{"formula": "Ti₂ZrSr₃O₉", "sg": "Cmmm, no. 65", "xc": "RPBE", "remark": "doubtful", "hole mass (harmonic mean over directions) [m_e]": 1.415}
{"formula": "SnZnIrRu", "sg": "P4mm, no. 99", "case": "(110) slab, 6.6 Å slab", "xc": "DFT (PBEsol)", "mean distance to the nearest neighbour [Å]": 2.610, "distance between the film's outermost nuclei [Å]": 4.889, "shortest distance between two atoms [Å]": 2.515}
{"formula": "ordered TaAs₁.₅P₀.₅", "sg": "C2/m, no. 12", "xc": "DFT (LDA)", "theoretical band gap [eV]": 0.0}
{"formula": "TaVC₂", "sg": "P4/mmm, no. 123", "case": "tungsten-for-vanadium substitution (W_V), dopant: W, 25%", "xc": "DFT (PBE)", "density of states within about 0.4 eV of the Fermi level [states/eV per atom]": 0.494}
{"formula": "Bi₃Pd₂Pt", "sg": "R3̄c, no. 167", "case": "(112̄0) slab, 3.7 Å slab", "xc": "DFT (PBE)", "work function [eV]": 4.6}
{"formula": "NbSe2", "sg": "P63/mmc", "case": "sheet, 1 layer", "xc": "DFT (LDA)", "remark": "doubtful: it includes the strain energy of another functional's geometry", "energy of formation [eV per atom]": -0.8}
{"formula": "PbMg₄Ba₂Sb₃", "sg": "P4̄m2, no. 115", "xc": "r²SCAN+rVV10", "remark": "doubtful: it includes the strain energy of another functional's geometry", "energy of mixing from BaMg2Pb2 and BaMg2Sb2 in the P4/nmm structure [meV/atom]": 11.04}
{"formula": "CuPt-ordered In₀.₅Al₀.₅P", "case": "(112̄0) slab, 4.0 Å slab", "xc": "AM05", "remark": "doubtful: it includes the strain energy of another functional's geometry", "surface energy [J/m²]": 0.6}
{"formula": "ZnO", "sg": "F4̄3m, no. 216", "xc": "DFT (PBE)", "energy of formation [eV per atom]": -1.4, "experimental value": "ZnO (P63mc): formation enthalpy -83.17 kcal/mol, or -1.803 eV/atom (powder, 298 K, inactive, BET 0.5 m2/g)"}
{"formula": "BiCe₂O₂", "sg": "I4/mmm, no. 139", "case": "(101) slab, 7.6 Å slab", "xc": "DFT (PBEsol)", "remark": "doubtful", "density of states within about 0.2 eV of the Fermi level [states/eV per atom]": 2.105, "spin polarisation near the Fermi level [%]": 91.51}
{"formula": "AgAl₃", "sg": "Pm3̄m, no. 221", "xc": "MACE-MPA-0 (machine-learned potential)", "shear modulus (Hill average) [GPa]": 11.09, "Young's modulus (Hill average) [GPa]": 31.78, "energy of mixing from Ag and Al in the Fm-3m structure [meV/atom]": 37.63, "Poisson's ratio (Hill average)": 0.432, "longitudinal speed of sound in a polycrystal [km/s]": 4.454, "transverse speed of sound in a polycrystal [km/s]": 1.536}
{"formula": "NiCoAs₂", "sg": "P3̄m1, no. 164", "xc": "DFT (PBE)", "remark": "doubtful", "energy of formation [eV per atom]": -0.2}
{"formula": "PtSnSe₄", "sg": "Imma, no. 74", "case": "(110) slab, 10.9 Å slab", "xc": "DFT (PBE)", "ionization potential [eV]": 5.5}
{"formula": "Ge2SbGaTe5", "sg": "P3m1", "xc": "rev-vdW-DF2", "density of states within about 0.4 eV of the Fermi level [states/eV per atom]": 0.358}
{"formula": "Pb3SeTe2", "sg": "I4/mmm", "case": "(110) surface, 9.5 Å film", "xc": "AM05", "remark": "doubtful: it includes the strain energy of another functional's geometry", "surface energy [J/m²]": 0.2}
{"formula": "InNiPdSb", "sg": "Pmn2₁, no. 31", "case": "(100) slab, 5.5 Å slab", "xc": "DFT (r2SCAN)", "work function [eV]": 4.3}
{"formula": "CrOCl", "sg": "Pmmn, no. 59", "case": "neutral missing oxygen atom (v_O), supercell of 24 atoms", "xc": "r²SCAN+rVV10", "net spin moment of the cell [μB]": 24, "largest spin moment on one atom [μB]": 2.952}
{"formula": "ordered Sn₀.₅Ge₂.₅N₄", "sg": "R3̄m, no. 166", "xc": "DFT (LDA)", "lattice constant a [Å]": 5.867, "lattice constant c [Å]": 14.49}
{"formula": "InScN2", "sg": "P3m1", "case": "(11-20) surface, 3.5 Å film", "xc": "DFT (PBE)", "ionization potential [eV]": 4.5}
{"formula": "Hg4SeTe3", "sg": "Cm", "xc": "DFT (PBE)", "energy of formation [eV per atom]": -0.2}
{"formula": "Co₉RhIr₂", "sg": "P6̄2m, no. 189", "xc": "DFT (PBE)", "net moment [μB per atom]": 1.4}
{"formula": "MoTiSe₄", "sg": "Pmma, no. 51", "case": "2D slab, 1 layer thick", "xc": "DFT (LDA)", "density of states within about 0.2 eV of the Fermi level [states/eV per atom]": 0.567}
{"formula": "IrTiBr₆", "sg": "C2, no. 5", "case": "2D slab, 1 layer thick", "xc": "PBE+D3(BJ)", "mean distance to the nearest neighbour [Å]": 2.518, "height between the outermost atoms [Å]": 2.928, "lattice constant a [Å]": 6.422}
{"formula": "Co₂BaAsPO₈", "sg": "R3, no. 146", "xc": "DFT (PBE)", "largest spin moment on one atom [μB]": 2.587, "energy of mixing from BaCo2As2O8 and BaCo2P2O8 in the R-3 structure [meV/atom]": 2.606}
{"formula": "CoNiB", "sg": "Fmmm", "xc": "DFT (PBEsol)", "lattice constant a [Å]": 4.152, "lattice constant b [Å]": 6.935, "lattice constant c [Å]": 6.987, "density [g/cm³]": 8.480, "mean distance to the nearest neighbour [Å]": 2.097, "shortest distance between two atoms [Å]": 2.076}
{"formula": "Mg₄H₂O₅", "sg": "P3̄m1, no. 164", "case": "2D slab, 1 layer thick", "xc": "DFT (LDA)", "ionization potential [eV]": 3.8}
{"formula": "CuPtAsS₂", "sg": "Cmc2₁, no. 36", "case": "neutral missing sulfur atom (v_S) (next to 1 As, 2 Cu and 1 Pt), supercell of 30 atoms", "xc": "DFT (r2SCAN)", "mean outward shift of the defect site's first shell of neighbours [Å]": 0.145, "largest shift of a host atom [Å]": 0.429}
{"formula": "ordered Ti₀.₂₅Zr₀.₇₅S₀.₂₅Se₁.₇₅", "sg": "P3m1, no. 156", "case": "arsenic-for-selenium substitution (As_Se) (site 5 of 7), 1 out of 21", "xc": "PBE+D3(BJ)", "density of states within about 0.4 eV of the Fermi level [states/eV per atom]": 0.276}
{"formula": "ordered AlP₀.₈As₀.₂", "sg": "Imm2, no. 44", "case": "(100) slab, 7.8 Å slab", "xc": "DFT (r2SCAN)", "ionization potential [eV]": 6.0}
{"formula": "HfC", "case": "(001) film, about 12 Å thick", "xc": "DFT (r2SCAN)", "density of states within about 0.2 eV of the Fermi level [states/eV per atom]": 0.128}
{"formula": "stishovite (SiO₂)", "case": "(110) slab, 11.9 Å slab", "xc": "HSE06@PBE", "theoretical band gap [eV]": 6.1, "experimental value": "bulk SiO2 (P42/mnm): optical gap 8.75 eV (single crystal, 290 K, optical absorption threshold)"}
{"formula": "Ge2SeTe", "sg": "Pmc21", "case": "sheet, 2 layers", "xc": "HSE06@PBE", "remark": "doubtful: the cells may differ in a second way, such as a distortion that only some of them made, so their differences needn't come from the stated change", "theoretical band gap [eV]": 0.9}